Q: What does r2SCAN+rVV10 give for TaO2(CNO) [P4mm]?
A: The density is 4.27 g/cm³ and the cohesive energy is 6.14 eV/atom.

Task: estimate the r²SCAN result for orthorhombic Sc2MoC2N [No. 71].
Answer: density 5.54 g/cm³, energy above competing phases 150 meV/atom, cohesive energy 6.50 eV/atom and states at Fermi level 0.27 per eV per atom

Task: estimate the r²SCAN result for triclinic MoTe4Br [No. 2].
Answer: mean electron mass 0.50 m_e

Q: What does r²SCAN give for ZrNi2Zn [Fm-3m]?
A: The volume is 13.8 Å³/atom.

Task: estimate the r2SCAN+rVV10 result for orthorhombic LaRhH5 [No. 71].
Answer: density 6.12 g/cm³, energy above competing phases 1 meV/atom, cohesive energy 3.68 eV/atom and states at Fermi level 0.07 per eV per atom

Q: What does PBEsol give for cubic Sc3TlN [No. 221]?
A: The phonon-limited resistivity at 300 K along the best direction is 20.26 μΩ cm, the ratio of the highest to the lowest resistivity by direction is 1.00 and the resistivity at 300 K of a square wire 8 nm wide is 39.7 μΩ cm.

Q: What does r²SCAN give for cubic LaMgCd2 [No. 225]?
A: The energy of formation is -0.38 eV/atom.

Q: What does r²SCAN give for KTlSe [P21/m]?
A: The net moment is 0.00 μB/atom.

Q: What does r²SCAN give for NaPdP [P4/mmm]?
A: The density is 4.61 g/cm³, the cohesive energy is 3.23 eV/atom and the states at Fermi level is 0.16 per eV per atom.

Task: estimate the r2SCAN with spin-orbit coupling, by independent particles and with the shift to HSE06's gap, at 2000 nm result for cubic LiZnSb (gap: HSE06, wavelength: 2000, thickness: 500).
Answer: refractive index at 2000 nm, if that lies below the direct gap with spin-orbit coupling 3.71 and birefringence at 2000 nm, if that lies below the direct gap with spin-orbit coupling 0.000

Task: estimate the PBE result for CrRh2Zn [Fm-3m].
Answer: volume 13.6 Å³/atom

Task: estimate the PBEsol result for cubic KHgBi [No. 216].
Answer: resistivity at 300 K of a square wire 8 nm wide 156.0 μΩ cm

Task: estimate the r2SCAN+rVV10 result for monoclinic Rb2HfI6 [No. 14].
Answer: mean mass of the heavier carrier 1.80 mₑ and ratio of the heavier carrier's mean mass to the lighter one's 1.07

Q: What does time-dependent r2SCAN give for LiAgGa2S4 [I-4]?
A: The main peak of electron energy loss by TDDFT is 17.8 eV.

Task: estimate the r²SCAN result for orthorhombic PbLu2S4 [No. 62] (remark: without LO-TO splitting).
Answer: top optical phonon 342 cm-1

Q: What does r²SCAN give for monoclinic NaCuS4 [No. 10]?
A: The volume is 18.8 Å³/atom.

Q: What does r²SCAN give for rhombohedral Li4MoPdSi2 [No. 160]?
A: The computed band gap is 0.00 eV.

Q: What does r²SCAN give for tetragonal MgAl2S4 [No. 82]?
A: The net moment is 0.00 μB/atom.

Task: estimate the r2SCAN, of the electrons alone, at long wavelengths result for orthorhombic Cs2Te3 [No. 36].
Answer: birefringence 1.214 and refractive index 2.736

Q: What does Boltzmann equation in PET-MAD, on a structure that the potential relaxed and DFT didn't give for tetragonal La4O4TeSe [No. 129] (temperature: 300)?
A: The mean lattice thermal conductivity at 300 K by the Boltzmann equation in a learned potential is 7.65 W/(m K), the mean lattice thermal conductivity with one isotope of each element at 300 K by the Boltzmann equation in a learned potential is 7.82 W/(m K), the mean width of the phonons, as a share of their frequency, at 300 K by the Boltzmann equation in a learned potential is 1.5 %, the share of the lattice thermal conductivity that is tunnelling between modes at 300 K by the Boltzmann equation in a learned potential is 3 %, the share of the heat-carrying phonons' scattering that is by four-phonon collisions at 300 K by the Boltzmann equation in a learned potential is 11 % and the free path beyond which half of the heat is carried at 300 K by the Boltzmann equation in a learned potential is 23.6 nm.

Q: What does r²SCAN give for tetragonal ZrIn3 [No. 139]?
A: The energy of formation is -0.34 eV/atom.

Q: What does r²SCAN give for NaLiBaZn [P4mm]?
A: The volume is 31.5 Å³/atom.

Q: What does Boltzmann equation in PET-MAD, on a structure that the potential relaxed and DFT didn't give for orthorhombic CaAgSb [No. 62] (temperature: 300)?
A: The mean lattice thermal conductivity at 300 K by the Boltzmann equation in a learned potential is 0.77 W/(m K), the lattice thermal conductivity in its best direction at 300 K by the Boltzmann equation in a learned potential is 0.78 W/(m K), the lattice thermal conductivity in its worst direction at 300 K by the Boltzmann equation in a learned potential is 0.77 W/(m K), the ratio of the best direction's lattice thermal conductivity to the worst's at 300 K by the Boltzmann equation in a learned potential is 1.00, the mean lattice thermal conductivity with one isotope of each element at 300 K by the Boltzmann equation in a learned potential is 0.78 W/(m K) and the mean width of the phonons, as a share of their frequency, at 300 K by the Boltzmann equation in a learned potential is 4.6 %.
When it is measured, the thermal conductivity is 0.59 W/(m K) (polycrystal, 98% dense, 300 K, less the electrons' part, laser flash with Dulong-Petit heat capacity).

Q: What does r²SCAN give for monoclinic Na3Dy2(BO3)3 [No. 5]?
A: The density is 5.06 g/cm³ and the energy above competing phases is 10 meV/atom.

Task: estimate the HSE06 result for monoclinic Ag2PtO3 [No. 12].
Answer: net moment 0.00 μB/atom

Q: What does a fit to the RPA's screening (on r2SCAN's bands) give for orthorhombic HgAlS2 [No. 55]?
A: The inverse range of the screening is 1.22 Å⁻¹.

Q: What does r2SCAN+D4 give for orthorhombic LuHgSeBr [No. 63]?
A: The energy of formation is -1.53 eV/atom.

Q: What does r2SCAN, averaged at 300 K give for orthorhombic Zn2BeTe3 [No. 44]?
A: The mean hole mass is 0.426 mₑ.

Q: What does r²SCAN give for orthorhombic Mo3B4 [No. 71]?
A: The computed band gap is 0.00 eV.

Q: What does r²SCAN give for monoclinic Ba2BiTaO6?
A: The density is 8.01 g/cm³, the energy above competing phases is 10 meV/atom and the cohesive energy is 5.91 eV/atom.

Q: What does HSE06 give for rhombohedral K4Po2Te [No. 166]?
A: The computed least direct gap is 1.49 eV.

Q: What does PBEsol give for trigonal TlAlMo2O8 [No. 164]?
A: The net moment is 0.00 μB/atom.